{"formula": "D4-ordered AgSbTe2(110) slab", "case": "d_slab = 6.0 Å", "xc": "HSE06", "computed band gap [eV]": 0.8, "lab value": "bulk AgSbTe2 (alloy, Fm-3m): band gap 0.3 eV (optical reflectance)"}
{"formula": "Cr6W7", "sg": "R-3m, #166", "xc": "r2SCAN", "computed band gap [eV]": 0.0}
{"formula": "Cd8Te3Se4S", "sg": "P3m1, #156", "xc": "HSE06", "computed band gap [eV]": 1.2}
{"formula": "Al2Pt2Ba(100) slab", "sg": "I4/mmm, #139", "case": "d_slab = 8.5 Å", "xc": "HSE06", "computed band gap [eV]": 0.0}
{"formula": "ZnCuPt2Sc4(11-20) slab", "sg": "R-3m, #166", "case": "d_slab = 11.5 Å", "xc": "HSE06", "computed band gap [eV]": 0.0}
{"formula": "Ga2Ca5N4", "sg": "Cmce, #64", "xc": "HSE06", "computed band gap [eV]": 0.0}
{"formula": "CuSr2O2ClI", "sg": "I4mm, #107", "xc": "HISS", "computed band gap [eV]": 0.0}
{"formula": "Co2NiCu", "sg": "I-4m2", "case": "(100) surface, 7.0 Å film", "xc": "HSE06", "computed band gap [eV]": 0.0}
{"formula": "AuMg2Sr(110) slab", "sg": "Cmcm, #63", "case": "d_slab = 12.3 Å", "xc": "HSE06", "computed band gap [eV]": 0.0}
{"formula": "Ga6YCa2(10-10) slab", "sg": "P6/mmm, #191", "case": "d_slab = 19.0 Å", "xc": "HSE06", "computed band gap [eV]": 0.0}
{"formula": "monoclinic Cu2SiS3", "sg": "Cc, #9", "xc": "PBEsol+D3(BJ)", "computed band gap [eV]": 1.3, "lab value": "band gap 2.56 eV (powder)"}
{"formula": "Zn6Mg2SeSTe6", "sg": "Cm, #8", "xc": "N12", "computed band gap [eV]": 1.4}
{"formula": "ZnRh2Ge", "sg": "P4/mmm, #123", "xc": "HSE06", "computed band gap [eV]": 0.0}
{"formula": "tetragonal BaO2(100) slab", "case": "d_slab = 9.4 Å", "xc": "HSE12", "computed band gap [eV]": 3.1}
{"formula": "AlGaPd6Ba2(11-20) slab", "sg": "R-3, #148", "case": "d_slab = 13.3 Å", "xc": "HISS", "computed band gap [eV]": 0.0}
{"formula": "Ba2TiSnO6", "sg": "Fm-3m", "xc": "vdW-DF3-opt1", "computed band gap [eV]": 2.8}
{"formula": "Cd6ZnHgS6Te2", "sg": "P1", "xc": "PBEsol", "remark": "doubtful: the gap is so narrow that the bands may be crossed or inverted", "computed band gap [eV]": 0.1}
{"formula": "ZnYPS", "sg": "R-3m, #166", "case": "2D form, N = 2 layers", "xc": "HISS", "computed band gap [eV]": 2.2}
{"formula": "Cu2Ag7(10-11) slab", "sg": "P-3m1, #164", "case": "d_slab = 9.7 Å", "xc": "HSE06", "computed band gap [eV]": 0.0}
{"formula": "Al3InS4", "sg": "Pm", "xc": "HSE06", "computed band gap [eV]": 2.6}
{"formula": "Ga4N3P(11-20) slab", "sg": "R3m, #160", "case": "d_slab = 5.0 Å", "xc": "HSE06", "computed band gap [eV]": 1.7}
{"formula": "ZrNa2Cl6", "sg": "R-3, #148", "case": "2D form, N = 4 layers", "xc": "HSE06+D3(BJ)", "computed band gap [eV]": 5.0}
{"formula": "Sn2VSe6", "sg": "R-3, #148", "case": "2D form, 1L", "xc": "r2SCAN", "remark": "not the ground state; doubtful", "computed band gap [eV]": 0.0}
{"formula": "Sn2In3Ca3(110) slab", "sg": "Cmcm, #63", "case": "d_slab = 8.7 Å", "xc": "HSE06", "computed band gap [eV]": 0.0}